Ca5B3O9F (Cm, monoclinic) / PET-OMat-S (machine-learned potential) / volume per atom: 13.0 Å³ per atom [observed: volume 12.59 Å³/atom (diffraction)]
In2BiSe (Fd-3m) / GGA-PBEsol / volume per atom: 27.1 Å³ per atom
Sc6ZrNb (Pmm2, orthorhombic) / GGA-PBEsol / enthalpy of formation: 0.05 eV atom⁻¹
Zr2MoAu (P4/mmm) / vdW-DF3-opt2 / enthalpy of formation: -0.38 eV atom⁻¹
Au3Cu (Pm-3m, cubic), (111) biaxial strain, ε = -2% / r²SCAN / average of the two in-plane principal stresses (tension taken as positive): -4.015 GPa
Bi4S3Te3 (Cm, monoclinic), (0001) biaxial strain, ε = -1.5% / PET-OMat-S+D3(BJ) (machine-learned potential) / strain energy per atom: 2.851 meV/atom / average of the two in-plane principal stresses (tension taken as positive): -1.016 GPa
Ce4Pt3GeIn2 (Amm2) / r²SCAN / B_0: 97 GPa
Al5As4Sb (I-4, tetragonal) / DD-r2SCANH / computed band-gap energy: 2.12 eV
MgMnTeO6 (P312, trigonal), 6 GPa / LDA (remark: not the ground state) / volume per atom: 9.9 Å³ per atom
VCu3 (P63/mmc, hexagonal) / GGA-PBEsol (remark: not the ground state) / single-crystal elastic constant C13: 96.72 GPa / single-crystal elastic constant C33: 296.5 GPa / single-crystal elastic constant C44: 64.54 GPa / largest on-site spin moment: 1.209 Bohr magnetons / VRH Poisson's ratio: 0.334 / v_L (polycrystal): 5.418 km/s
Zr4CrN5 (R-3m, rhombohedral), +1.2% axial strain in the [0001] direction / r²SCAN / net magnetic moment μ: 0.21 μB per atom
Mo2CrPdN (P4/mmm, tetragonal) / GGA-PBEsol / volumetric mass density: 9.619 g/cm^3 / average nearest-neighbour interatomic distance: 2.134 Å / length of lattice vector a: 4.052 Å / c: 3.831 Å / Pd-site bond length averaged over the 12 nearest neighbours: 2.814 Å
Br3F (Cmc21) / rev-vdW-DF2 / electron effective mass m*: 0.57 m_0
YZr2Co3 (P4/mmm, tetragonal) / GGA-PBEsol / volumetric mass density: 7.596 g/cm^3 / average nearest-neighbour interatomic distance: 2.706 Å / length of lattice vector a: 3.177 Å / c: 9.705 Å / Zr-site bond length averaged over the 8 nearest neighbours: 2.691 Å
Mg3La3Pt2Pd (P-62m, hexagonal), (0001) biaxial strain, ε = +1% / MS1 / volume per atom: 23.5 Å³ per atom
C7H6As2 (P21, monoclinic), using the C7H6P2 cell parameters / HSE06+D3 / computed smallest direct gap: 2.658 eV
NiPdIn2 (Pmm2, orthorhombic), biaxially strained by +1% in the (001) plane, cell otherwise fixed / HSE / electronic DOS in a window of about ±0.4 eV centered on the Fermi energy: 0.294 states/eV per atom / strain energy per atom: 2.819 meV/atom / average of the two in-plane principal stresses (tension taken as positive): 2.681 GPa
ZrTiO4 (P-421m, tetragonal), under uniaxial strain of +2% in the [001] direction, other dimensions fixed / RS-DDH / computed smallest direct gap: 3.921 eV [observed: unstrained ZrTiO4 (alloy, Pbcn): band gap 3.65 eV (diffuse reflectance at room temperature)]
CoPt2Pd (P4/mmm), on the lattice of CoPt2Ni / r²SCAN / net magnetic moment μ: 0.79 μB per atom
Sc3Ag2Cu (P-3m1, trigonal) / HISS / computed band-gap energy: 0.00 eV
Zr4S2Se5Te (P3m1) / optPBE-vdW / electronic DOS in a window of about ±0.4 eV centered on the Fermi energy: 0.240 states/eV per atom
Ca2BO3F (R-3c, rhombohedral) / HSE / volume per atom: 22.1 Å³ per atom
CrFCl2 (Immm), +2% biaxial strain in the (001) plane, other dimensions held / DD-r2SCANH / net magnetic moment μ: 0.75 μB per atom
Ni2PdSn (Ama2, orthorhombic), 4 GPa / r²SCAN / length of lattice vector a: 4.315 Å / b: 9.379 Å / c: 5.348 Å / volumetric mass density: 10.51 g/cm^3 / average nearest-neighbour interatomic distance: 2.573 Å / Pd-site bond length averaged over the 12 nearest neighbours: 2.683 Å
3C-Ag, (110) biaxial strain, ε = +0.75% / EAM (force field) / volume per atom: 17.3 Å³ per atom [observed: unstrained Ag (Fm-3m): volume 16.87 Å³/atom (diffraction)]
FeS (P-6m2, hexagonal), 6 GPa / LDA (remark: not the ground state) / electronic DOS in a window of about ±0.2 eV centered on the Fermi energy: 1.104 states/eV per atom / average Fermi velocity: 2.254 10⁵ m/s / spin polarization P close to the Fermi level: -43.39 % / largest on-site spin moment: 1.531 Bohr magnetons / magnetocrystalline anisotropy K per atom (K > 0 for an easy axis): 0.394 meV/atom / magnetocrystalline anisotropy energy density (positive for an easy axis): 5.410 MJ/m³ [observed: FeS (NiAs type, P63/mmc) at ambient pressure: magnetic anisotropy constant 0.01 MJ/m³; FeS (hexagonal) at ambient pressure: ordered moment 4 μB (for Fe, neutron diffraction)]
NdIrAs (I41md) / GGA-PBEsol / electronic DOS in a window of about ±0.2 eV centered on the Fermi energy: 2.576 states/eV per atom / spin polarization P close to the Fermi level: 80.92 % / largest on-site spin moment: 2.982 Bohr magnetons
V3CrN4 (R-3m, rhombohedral) / GGA-PBEsol (remark: doubtful) / enthalpy of formation: -1.03 eV atom⁻¹
Sr2Cu3O5 (Immm, orthorhombic), (001) biaxial strain, ε = -0.75% / GGA-PBEsol / volume per atom: 12.1 Å³ per atom
C2H6Cl5SeTa (Cmc21, orthorhombic), (001) biaxial strain, ε = +1% / r2SCAN+D3(BJ) / hole conductivity effective mass (directional harmonic mean): 4.434 m_0 / strain energy per atom: 0.215 meV/atom / average of the two in-plane principal stresses (tension taken as positive): 0.176 GPa
Lu2Zr2S7 (Fd-3m, cubic) / MS0 / volume per atom: 23.0 Å³ per atom
C13H10P4O5 (C2, monoclinic) / r2SCAN+D4 (remark: doubtful: the cell isn't fully relaxed) / computed smallest direct gap: 2.294 eV